Computed values

crystal & symmetry & system & measured & theory & remark & result \\
\hline
Mg₄HfAg₅ & P4/mmm, tetragonal & (101) facet, 12.5 Å thin film & - & DFT (r2SCAN) & - & surface energy per unit area 1.22 J m-2 \\
MoRu₂Al & P4/mmm, tetragonal & - & - & DFT (r2SCAN) & - & N(E) within ~0.2 eV of EF 0.550 states/eV per atom; average band velocity magnitude at EF 5.142 10⁵ m/s \\
ordered Ta₀.₅Nb₀.₅P & Pc, monoclinic & - & - & MACE-MPA-0 (machine-learned potential) & - & minimum optical phonon frequency ω_min at the Γ point (imaginary modes negative) 97.81 cm-1 \\
Ba₂MgAsSb & Cmc2₁, orthorhombic & (100) facet, 9.5 Å thin film & - & SG4 & - & calculated min. direct gap 0.758 eV \\
Ta2WO6 & P42/mnm & (001) surface, 16.9 Å film & - & DFT (r2SCAN) & - & surface energy per unit area 1.91 J m-2 \\
InBiS & - & Se_{S} in a sheet, 1 in every 12 substituted & - & DFT (r2SCAN) & - & CBM depth below vacuum 3.40 eV \\
WGe2 & I4/mmm & (101) surface, 12.3 Å film & - & hybrid DFT (HSE06) & - & electron work function 4.92 eV \\
YSiGeTaO8 & I-4m2 & - & - & DFT (PBEsol) & - & polycrystalline transverse sound velocity 3.803 km s⁻¹; Debye temperature ΘD from the average sound velocity 562.2 K \\
Pb5Sn3S4Se4 & Pmm2 & Al substituting for Sn (site 3 of 3), 1 in 6 & - & MACE-MPA-0 (machine-learned potential) & - & substitution energy E_sub 0.00 eV \\
TiO2(B) & C2/m & - & TiO2 (P42/mnm): volume = 10.41 Å³/atom (diffraction) & DFT (r2SCAN) & - & V/N 12.0 A^3/atom \\
BaPdAg₂In₄ & R-3m, rhombohedral & Fe_{Pd}, 1 in every 4 substituted & - & DFT (PBEsol) & doubtful & total magnetization of the cell 2.16 Bohr magnetons \\
PbHfO3 & R3m & neutral Pb vacancy, 35-atom cell, from the pure elements & - & DFT (PBEsol) & - & E_f 4.59 eV \\
In3Al2AsSb4 & I-4m2 & (100) surface, 8.9 Å film & - & DFT (PBEsol) & - & surface energy per unit area 0.48 J m-2 \\
ordered Ga₀.₂Al₀.₈N & I-4, tetragonal & (100) facet, 3.5 Å thin film & - & rSCAN & - & E_vac − E_VBM 5.75 eV \\
CsRbKCdF₅ & Imm2, orthorhombic & - & - & SevenNet-l3i5 (machine-learned potential) & - & polycrystalline transverse sound velocity 1.821 km s⁻¹; Debye temperature ΘD from the average sound velocity 218.4 K \\
AgPS & Pnma & (100) surface, 11.8 Å film & - & DFT (PBEsol) & - & surface energy per unit area 0.29 J m-2 \\